DFT results

## Cs2NiO3 [Cmcm]
r²SCAN results
shear modulus μ: 13 GPa
Young modulus: 34 GPa

## TaSiN₂H [P3m1, trigonal]
HSE06 results
calculated minimum direct band gap: 1.74 eV

## o-lithium manganese dioxide
HSE06 results
formation enthalpy: -2.0 eV per atom
experimental value: formation enthalpy = -839.4 kJ/mol, or -2.175 eV/atom (powder, 300 K)

## ordered ZnTe₀.₅Se₀.₅ [P4̄m2, tetragonal]
r2SCAN+rVV10 results
formation enthalpy: -0.7 eV per atom

## AlC [P3̄, trigonal]
r2SCAN+rVV10 results
cell volume per atom: 13 Å³/atom

## lanthanum orthochromite (LaCrO₃) [Imma, orthorhombic]
r2SCAN+U results
energy gain of the most stable altermagnetic configuration over the lowest non-altermagnetic one: 15.8 meV per magnetic atom

## HfGeO4 [I41/a]
HSE06 results
calculated band-gap energy: 6.2 eV

## Ni₇Fe [P6̄m2, hexagonal]
r²SCAN results
B0: 214 GPa

## discandium trisulfide (Sc₂S₃) [C2/m, monoclinic]
r2SCAN+rVV10 results
ρ_calc: 2.94 g/cm³
energy relative to competing phases: -109 meV/atom
atomization energy per atom: 5.74 eV per atom
experimental value: Sc2S3 (Fddd): cohesive energy = 5.71 eV per atom (heats of formation); Sc2S3 (Sc2S3 type, orthorhombic, Fddd): density = 2.89 g/cm³ (298 K)

## FeMnZr [Imma, orthorhombic], double counting: fixed, kelvin: 600
PBEsol+DMFT at 600 K with a fixed double counting results
spectral weight on magnetic ions normalised to the total at the poorer edge of the DMFT energy gap, assigned 0 if there is no gap or a broad band sets it: 0.00 %

## B19 PtV
r²SCAN results
formation enthalpy: -0.7 eV per atom

## Al2Ge [P4/nmm]
r²SCAN results
cell volume per atom: 17 Å³/atom

## vanadium(III) oxyfluoride (VOF) [P4₁2₁2, tetragonal]
r2SCAN+U results
maximum local magnetic moment: 1.53 μ_B
Js: 0.71 T
lowest energy among non-FM spin configurations, referenced to FM: 27 meV per magnetic atom

## VHf₄O₈ [Pmmn, orthorhombic]
r²SCAN results
magnetic moment: 0.0 Bohr magnetons per atom

## CoRu2 [P-3m1]
PBEsol results
cell volume per atom: 13 Å³/atom

## SnPb₂SrTeSe₃ [Pmmm, orthorhombic], start: HSE06
G0W0 from HSE06 with spin-orbit coupling results
G₀W₀ margin of the topological class: 0.34 eV
signed inversion gap at the G0W0 level (negative when bands are inverted): -0.34 eV
persistent inversion energy in the single-shot GW approximation: -0.34 eV

## SnSb₂O₇ [C222₁, orthorhombic]
r2SCAN+rVV10 results
formation enthalpy: -1.6 eV per atom

## CdGa4O4 [P21/c]
r²SCAN results
cell volume per atom: 16 Å³/atom

## Bi₂PoTe₂ [C2/m, monoclinic], temperature: 300
a constant relaxation time in r2SCAN with spin-orbit coupling results
undoped Seebeck coefficient at 300 K: 115 uV/K

## Ni2Pd3 [P4/nmm]
PBEsol results
maximum local magnetic moment: 0.90 μ_B
Js: 0.44 T
magnitude of the spin polarization at the Fermi level: 74 %
lowest energy among non-FM spin configurations, referenced to FM: 6 meV per magnetic atom

## NiGe₃ [Pnma, orthorhombic]
r²SCAN results
magnetic moment: 0.0 Bohr magnetons per atom

## YIn3O6 [Ibca]
r²SCAN results
ρ_calc: 6.47 g/cm³
energy relative to competing phases: 31 meV/atom
atomization energy per atom: 5.16 eV per atom

## Na2Ba5Sr10Si32 [P1]
HSE06 results
calculated band-gap energy: 1.2 eV

## Y₄CN₂ [P4₁22, tetragonal]
r2SCAN+rVV10 results
maximum local magnetic moment: 0.02 μ_B
Js: 0.02 T
magnitude of the spin polarization at the Fermi level: 41 %